DFT results

## InZn2Ti3 [#123]
GGA-PBEsol results
near-Fermi-level density of states (DOS, window half-width ≈ 0.2 eV): 1.039 states/eV per atom
Hill-averaged shear modulus GH: 55.09 GPa
E_Hill: 143.0 GPa
elastic stiffness constant C11: 158.2 GPa
elastic stiffness constant C12: 97.03 GPa
elastic stiffness constant C13: 96.48 GPa

## La4S2TeSeH4 [#12]
GGA-PBEsol results
mean atomic volume: 18.8 Å³/atom

## MgHg3SeTe3 [R3m], +0.8% biaxial strain in the (0001) plane
HISS results
theoretical direct band gap: 0.509 eV
strain energy: 1.092 meV per atom
mean biaxial stress (tension positive): 0.659 GPa

## Mg5STe4 [#119]
r²SCAN results
mean atomic volume: 31.1 Å³/atom

## LaScTa2O8 [C2]
r²SCAN results
lowest q = 0 optical phonon frequency ν_opt (minus sign if imaginary): 81.94 cm^-1
direction-averaged optical dielectric constant: 4.652
directionally averaged long-wavelength refractive index: 2.157

## TiNb4 [R-3m]
r²SCAN results
remark: without LO-TO splitting
ω_max(Γ): 209 cm^-1

## YZn3Sb3 [P63/mmc]
HSE results
formation energy per atom: -0.44 eV per atom

## BAlAs2 [#25], (001) plane strained biaxially by +1.5%
PET-OMat-S+D3(BJ) (machine-learned potential) results
lowest q = 0 optical phonon frequency ν_opt (minus sign if imaginary): 60.63 cm^-1

## TiBaP2S8 [#147], +4.5% biaxial (0001) strain at constant perpendicular cell length
r²SCAN results
theoretical direct band gap: 1.125 eV

## BiInCl6 [#149]
PET-MAD-S 1.6+D3(BJ) (machine-learned potential) results
Hill-averaged shear modulus GH: 4.86 GPa
E_Hill: 12.81 GPa
elastic stiffness constant C11: 30.39 GPa
elastic stiffness constant C12: 15.30 GPa
elastic stiffness constant C13: 1.74 GPa
elastic stiffness constant C33: 16.99 GPa

## CaRuO4F [C2/m]
AM05 results
near-Fermi-level density of states (DOS, window half-width ≈ 0.4 eV): 0.513 states/eV per atom
spin polarisation near the Fermi level: 35.21 %
max. atomic spin moment ms: 0.493 Bohr magnetons

## Ni2BaSi [#166]
r²SCAN results
ρ: 5.973 g/cm³
avg. NN distance rNN: 2.548 angstrom
lattice parameter a: 4.035 angstrom
lattice parameter c: 16.73 angstrom
avg. NN distance at the Ni site (6 neighbors): 2.391 angstrom

## In3Ru [#136]
r²SCAN results
mean atomic volume: 22.5 Å³/atom

## InBN2 [#115], (110) plane strained biaxially by -1.5%
GGA-PBEsol results
mean atomic volume: 9.8 Å³/atom

## HfSeH2 [#166]
DD-r²SCANH results
theoretical direct band gap: 1.725 eV

## Mn2YSiP [#107]
r²SCAN results
lowest q = 0 optical phonon frequency ν_opt (minus sign if imaginary): 178.4 cm^-1

## HfZr2SiC4 [P3m1]
GGA-PBEsol results
theoretical electronic band gap: 0.61 eV

## magnesium metasilicate (MgSiO3) [#72], applied [001]–[010] shear of +2.25%
PET-OMat-S (machine-learned potential) results
lowest q = 0 optical phonon frequency ν_opt (minus sign if imaginary): 22.21 cm^-1

## Cu2EuSrAs2 [#164], at the lattice parameters of SrCaCu2As2
HSE results
total magnetic moment per atom: 1.17 μ_B/atom

## Bi2Au3K2Cs [#166]
rev-vdW-DF2 results
formation energy per atom: -0.38 eV per atom

## SrCaLa2Rh [P4/mmm]
r²SCAN results
near-Fermi-level density of states (DOS, window half-width ≈ 0.2 eV): 0.852 states/eV per atom
unscreened plasma energy averaged over polarisation directions: 2.577 eV
unscreened plasma energy in the basal plane: 2.726 eV
Drude plasma frequency for light polarized along c: 2.248 eV
bulk resistivity × MFP, directional mean: 29.06 10⁻¹⁶ Ω m²
ab-plane ρ × λ: 26.39 10⁻¹⁶ Ω m²

## RbH2PO3S [Cm]
r²SCAN50 results
theoretical direct band gap: 8.695 eV

## L12 GaFe3, (001) plane strained biaxially by +1%
vdW-DF2 results
mean atomic volume: 13.1 Å³/atom
experiment: unstrained GaFe3 (Pm-3m): volume = 12.45 Å³/atom (diffraction)

## CaSrSb [#139]
r²SCAN results
lattice parameter a: 4.892 angstrom
lattice parameter c: 17.34 angstrom
ρ: 3.992 g/cm³
avg. NN distance rNN: 3.351 angstrom
shortest Ca–neighbor distance in the first coordination shell: 3.335 angstrom
longest Ca–X distance (X = first-shell neighbor): 3.887 angstrom